Calculated properties

With LAK, we obtain for ZrRu2Si2 [I4/mmm, no. 139] a N(E) within ~0.2 eV of EF of 0.326 states/eV per atom.
As measured, Cu3SbS4 (I-42m) has a highest zone-centre phonon of 344 cm⁻¹ (film, Raman). With PET-OMAD-S (machine-learned potential), we obtain for Cu3SbS4 [P-43m] (on the lattice of Cu3AsS4) (remark: without LO-TO splitting) a highest-frequency Γ mode without LO–TO splitting of 334 cm^-1.
With r²SCAN, we obtain for CsKH2I4 [I422] (at 2 GPa) a cell volume per atom of 33.9 Å³/atom.
With r²SCAN, we obtain for BaRh2Sn [R-3m, no. 166] a cell volume per atom of 25.3 Å³/atom.
Calculations on MoZr2TiN4 [Pmm2, no. 25] with r²SCAN yield a N(E) within ~0.2 eV of EF of 0.405 states/eV per atom.
Calculations on Y3Fe2In [P4/mmm, no. 123] with LDA (remark: doubtful: it includes the strain energy of another functional's geometry) yield a formation enthalpy of -0.08 eV atom⁻¹.
With MACE-MPA-0 (machine-learned potential), we obtain for TiAgF6 [P-1, no. 2] (+1.5% (001) biaxial strain, out-of-plane dimension fixed) an elastic strain energy of 0.603 meV/atom and a mean in-plane stress σ∥ (positive = tensile) of 0.382 GPa.
Calculations on RbIn2TlSe4 [P-6m2, no. 187] with HSE06 yield a calculated minimum vertical band gap of 1.703 eV.
With HSE06, we obtain for Mn2Co3Al [Cmmm] a N(E) within ~0.2 eV of EF of 0.447 states/eV per atom, a spin polarisation near the Fermi level of -39.40 % and a maximum atom-resolved spin moment of 3.929 Bohr magnetons.
Calculations on Li2MgZnBi2 [P-4m2, no. 115] with BEEF-vdW yield a cell volume per atom of 25.9 Å³/atom.
With r²SCAN, we obtain for Ti3Ni2Ag3 [P-62m, no. 189] a formation enthalpy of -0.14 eV atom⁻¹.
With HSE06, we obtain for NbCu3 [P4/mmm] a calculated energy band gap of 0.00 eV.
With r²SCAN, we obtain for Sn4GeS5 [R-3m, no. 166] a stiffness matrix element C44 of 52.68 GPa, a polycrystalline Poisson's ratio ν (Hill average) of 0.250, a speed of sound (longitudinal, polycrystalline) of 4.648 km s⁻¹, a polycrystalline transverse sound velocity of 2.682 km s⁻¹ and an elastic-constant Debye temperature TD of 309.5 K.
Calculations on Pt2CuIn [Fm-3m, no. 225] with LDA yield a formation enthalpy of -0.30 eV atom⁻¹.
With PBEsol+DMFT, we obtain for ZrV2C [P6_3/mmc, no. 194] a maximum long-time d-shell magnetic moment in the paramagnetic phase of 0.256 Bohr magnetons, a maximum instantaneous local moment of a d shell of 1.816 Bohr magnetons and a ratio of the quasiparticle effective mass to the band mass of 1.212.
Calculations on AlGa3O6 [Pc, no. 7] with r²SCAN yield a cell volume per atom of 9.1 Å³/atom.
Calculations on ZnHgPb2O6 [R3, no. 146] with HSE06 yield a calculated minimum vertical band gap of 0.400 eV.
With HSE03, we obtain for TaZr3CN3 [Pmm2] (remark: doubtful: the k-mesh, or the interpolation on it, may be too coarse) a N(E) within ~0.2 eV of EF of 0.263 states/eV per atom.
With rVV10, we obtain for PbCdTe2 [P3m1, no. 156] a me* of 0.31 m0.
Calculations on Ga3B2P3Sb2 [R3m, no. 160] (+1% (0001) biaxial strain, out-of-plane dimension fixed) with HSE06 yield a calculated energy band gap of 0.00 eV.
Calculations on Cd5S2Te3 [Imm2] with PBEsol yield a bulk modulus of 47 GPa.
With PBEsol, we obtain for Cd3HgBi4As4 [P3m1, no. 156] a stiffness matrix element C33 of 58.25 GPa, a stiffness matrix element C44 of 23.47 GPa, a maximum zone-centre phonon frequency ω_max of the modelled cell of 154.9 cm^-1, a ΔE_mix vs. P3m1 HgBiAs and P3m1 CdBiAs of 0.966 meV/atom, a polycrystalline Poisson's ratio ν (Hill average) of 0.321 and a speed of sound (longitudinal, polycrystalline) of 2.777 km s⁻¹.
Calculations on Be2Si2As3P [C2, no. 5] with SOGGA (remark: doubtful) yield an average ε∞ of 10.79 and a long-wavelength refractive index n∞ averaged over polarisation directions of 3.284.
Calculations on PtAgZn6 [P-6m2] with PBEsol yield a lowest optical-branch frequency at the BZ center (negative for an imaginary mode) of 75.76 cm^-1.
With PBEsol, we obtain for Cd4SeTe3 [Pmm2, no. 25] a lowest optical-branch frequency at the BZ center (negative for an imaginary mode) of 32.47 cm^-1, a Tr(κL)/3 at 300 K of 4.329 W/(m K) and a mean phonon thermal conductivity κph at 300 K, excluding phonon-isotope scattering of 4.377 W/(m K).
Calculations on BaSnZnSb2 [Cmc2_1, no. 36] (at 3 gigapascals) with PBEsol yield a cell volume per atom of 27.8 Å³/atom.
With PET-OMAD-S (machine-learned potential), we obtain for CaAg2SiS4 [I-42m, no. 121] a cell volume per atom of 22.1 Å³/atom.
With PBEsol, we obtain for Sc2Rh2TeS [P-4m2] a cell volume per atom of 18.5 Å³/atom.
Calculations on ZrTaNb2 [Fm-3m, no. 225] with PET-OMAD-S (machine-learned potential) yield a G_VRH of 13.05 GPa, an E_VRH of 37.90 GPa, a stiffness matrix element C11 of 160.1 GPa, a stiffness matrix element C12 of 119.4 GPa, a stiffness matrix element C44 of 9.61 GPa and a polycrystalline Poisson's ratio ν (Hill average) of 0.453.
When MnZn3 (Pm-3m) is measured, a = 3.86 Å (diffraction). Calculations on Cu3Au-type MnZn3 with r²SCAN (remark: not the ground state) yield a mass density of 7.540 g/cc, a mean NN distance of 2.694 Å, an a-axis lattice constant of 3.810 Å and a mean distance d_avg of the 12 nearest atoms from the Zn site of 2.694 Å.
In the lab, TiO2 (I41/amd) shows a volume of 11.36 Å³/atom (diffraction). With HSE06, we obtain for anatase TiO2 [I41/amd] a cell volume per atom of 11.3 Å³/atom.
With HSE06, we obtain for Sc3In3HfSe8 [R-3m] a calculated minimum vertical band gap of 0.576 eV.